Computed values

Within HSE06 hybrid DFT, SnMg2F6 [P-31m, no. 162] is found to have a computed minimum direct band gap of 5.64 eV. Within r2SCAN meta-GGA, Al9Fe6Ge [P4mm, no. 99] is found to have a G of 104 GPa and a Young's modulus of elasticity of 242 GPa. Within r2SCAN meta-GGA, Ti8Co2CuC8 [Cmme] is found to have a site magnetic moment (max.) of 1.66 μ_B, a saturation magnetic polarisation Js of 0.00 T, a modulus of the electron spin polarization P(EF) of 0.00 % and a ferromagnetic stabilization energy relative to the lowest competing magnetic order of -4 meV per magnetic atom. Fe3CoB2 [Fmm2] was studied in r2SCAN+rVV10, where its magnetic moment per atom equals 1.4 μB per atom. ditungsten boride [I4/mcm, no. 140] was studied in GGA-PBEsol, where its formation energy per atom equals -0.3 eV per atom. As measured, it has a formation enthalpy of -65.3 kJ/mol (tetragonal C16 CuAl2-type, 298 K). CuSnP [C2/m] was studied in r2SCAN+rVV10, where its magnetic moment per atom equals 0.0 μB per atom. NiAgO3 [R-3, no. 148] was studied in r2SCAN meta-GGA, where its magnetic moment per atom equals 0.2 μB per atom. Within constrained RPA (on r2SCAN's bands without spin), NbRuLi2O6 [R3, no. 146] is found to have an on-site exchange interaction J of the frontier d bands in the constrained random-phase approximation of 0.21 eV, a ratio (cost of electron transfer between two ions)/(orbital broadening by hopping) of 2.28, a U/W for the frontier d manifold in the constrained random-phase approximation of 1.98 and a cRPA Hubbard U for the frontier d bands of 2.1 eV. Tl2TeO6 [P212121, no. 19] was studied in HSE06 hybrid DFT, where its computed energy band gap equals 1.1 eV. Within HSE06 hybrid DFT, CdMgGe2P4 [Pc, no. 7] is found to have a formation energy per atom of -0.3 eV per atom. ZrInCuTe4 [P3m1, no. 156] was studied in r2SCAN+rVV10, where its calculated density equals 6.07 g/cm^3, its decomposition energy (negative if stable) equals 45 meV atom⁻¹, its cohesive energy (E_coh) equals 3.85 eV per atom and its Fermi-level density of states equals 0.30 per eV per atom. Within diffusion Monte Carlo on cohesion (with LDA's fixed nodes, against r2SCAN+rVV10), C5N4 [R3c, no. 161] is found to have a diffusion Monte Carlo correction to the cohesive energy of -0.01 eV per atom. Within r2SCAN+U, CoLiBr2F [Ibam, no. 72] is found to have a volume per atom of 23 Å3/atom. Within r2SCANh, RuCrO4 [I41md, no. 109] is found to have a magnetic moment per atom of 0.0 μB per atom. vanadium dioxide(M2) was studied in r2SCAN+U, where its volume per atom equals 10 Å3/atom. Experimentally, VO2 (C2/m) has a volume of 11.42 Å³/atom (diffraction). Mo2FeO4 [I41/amd, no. 141] was studied in r2SCAN+U, where its volume per atom equals 12 Å3/atom. Within r2SCAN meta-GGA, Al7C [P21/c, no. 14] is found to have a volume per atom of 15 Å3/atom. Within r2SCAN meta-GGA, Mn3CuLa4P3O4Te [P4/nmm, no. 129] is found to have an incompressibility of 77 GPa. Within r2SCAN+rVV10, InTl9Te6 [I4/m, no. 87] is found to have an incompressibility of 29 GPa. Within DD-r2SCANH, calcium ferrite-type MgAl2O4 [Pnma] is found to have a computed energy band gap of 9.2 eV. Within r2SCAN meta-GGA, AlCo3Zn2S8 [P-43m, no. 215] is found to have a volume per atom of 16 Å3/atom. Within r2SCAN meta-GGA, TaNi4CuZn3Ga [R3m] is found to have a G of 35.7 GPa and a Young's modulus of elasticity of 100 GPa. MnFeF6 [P-3] was studied in a test of r2SCAN+U's magnetic order (no splitting calculated) (remark: not an altermagnet), where its average altermagnetic spin splitting (HSE06) equals 0.000 eV. V5TiO8 [Cm, no. 8] was studied in r2SCAN+U, where its formation energy per atom equals -2.5 eV per atom. Within HSE06 hybrid DFT, La2Ti2O3Te2 [I4/mmm] is found to have an average altermagnetic spin splitting (HSE06) of 0.364 eV. Within r2SCAN meta-GGA, Mn2SnGe [P1] (remark: the magnetic order is undecided) is found to have a site magnetic moment (max.) of 3.55 μ_B, a saturation magnetic polarisation Js of 1.05 T, a modulus of the electron spin polarization P(EF) of 15 % and a ferromagnetic stabilization energy relative to the lowest competing magnetic order of 0.0 meV per magnetic atom. Within r2SCAN meta-GGA, CdNa4OF4 [P42/m, no. 84] is found to have a calculated density of 3.99 g/cm^3, a decomposition energy (negative if stable) of 38 meV atom⁻¹ and a cohesive energy (E_coh) of 3.75 eV per atom. Within r2SCAN+rVV10, ScIn5S4 [Pnnm] is found to have a volume per atom of 26 Å3/atom. RbB2F7 [P1] was studied in r2SCAN meta-GGA, where its formation energy per atom equals -3.1 eV per atom. Within r2SCAN meta-GGA, thorium monocarbide [R-3m, no. 166] is found to have a volume per atom of 19 Å3/atom. Measurements on ThC (Fm-3m) find a volume of 24.46 Å³/atom (diffraction). Within r2SCAN meta-GGA, WVSi2 [Ibam, no. 72] is found to have a computed energy band gap of 0.0 eV. Within r2SCAN meta-GGA, ZrCu2O3 [Cm, no. 8] is found to have a magnetic moment per atom of 0.0 μB per atom.